AlIn3C2O2 (P3m1) by PBEsol → density of states N(E) averaged over approximately E_F ± 0.4 eV 0.172 states/eV per atom
CuCo (P63/mmc, no. 194), (10-10) facet, 8.6 Å thick by PBEsol → work function 4.3 eV
HfSSe (R3m, no. 160) by PBE+D3(BJ) (remark: doubtful: the gap is so narrow that the bands may be crossed or inverted) → theoretical band gap 0.1 eV
Sn2Ni3Sb2 (C2/m, no. 12), (001) facet, 10.2 Å thick by PBEsol → average nearest-neighbor distance ⟨d_NN⟩ 2.542 Å, distance between the top and bottom atomic planes of the slab 8.331 Å, shortest interatomic distance 2.449 Å
InSbTe3, substitutional Bi on the Te site (Bi_Te) (next to 3 In and 3 Sb) in a sheet, substitution level 1/12 by PBE → substitution energy E_sub 1.0 eV
AlScO3 (R3c, no. 161), (11-20) facet, 5.1 Å thick by PBE → ionization potential (IP) 6.4 eV
TiTlCsF6 (P3m1, no. 156) by SevenNet-0 (machine-learned potential) (remark: doubtful: the cell and its end members may not have kept one structure) → E_mix (ref. Tl2TiF6 and Cs2TiF6, both P-3m1) 2.829 meV atom⁻¹
SrGeTeS6 (P312), (11-20) surface, 12.7 Å film by r2SCAN (remark: doubtful: the cells may differ in a second way, such as a distortion that only some of them made, so their differences needn't come from the stated change) → electron affinity 4.7 eV
V3NaO8 (P21/m, no. 11), neutral O vacancy (Vac_O) (site 1 of 8), 48 atoms per supercell by RPBE → total spin moment m_s of the cell 2 μ_B, max. atomic spin moment m_s 0.482 μ_B
TiHfO4 (P2/c, no. 13) by RPBE (remark: doubtful: it includes the strain energy of another functional's geometry) → formation energy per atom -3.1 eV/atom; vs measured: TiHfO4 (orthorhombic alpha-PbO2 type, disordered, Pbcn): formation enthalpy -2034 kJ/mol (powder, 298 K, oxide-melt solution calorimetry with tabulated oxide enthalpies)
GeSb2Se2Te2 (R-3m), neutral Ge-on-Se antisite, 28-atom cell by r2SCAN (remark: doubtful: the cells may differ in a second way, such as a distortion that only some of them made, so their differences needn't come from the stated change) → density of states N(E) averaged over approximately E_F ± 0.4 eV 0.375 states/eV per atom
Si6CGe5 (P3m1, no. 156), neutral native C interstitial (C_i), supercell size: 36 atoms, reference: pure elements by PBE → defect formation enthalpy ΔH_f 3.5 eV
ZnBaF4 (Cmc21, no. 36), (010) facet, 7.3 Å thick by PBEsol → ionization potential (IP) 7.3 eV
hexagonal ZnSe, (10-10) facet, 14.0 Å thick by PBEsol → electron affinity 4.3 eV; vs measured: ZnSe (F-43m): electron affinity 4.09 eV (approximate value)
Li2SiO3 (Cmc21, no. 36), (110) facet, 9.3 Å thick by PBEsol → ionization potential (IP) 5.8 eV
SnSi3 (P2/m, no. 10), (100) facet, hydrogen-terminated film, 11.4 Å thick by r2SCAN → γ (relative to bulk and molecular H2) 0.233 J m-2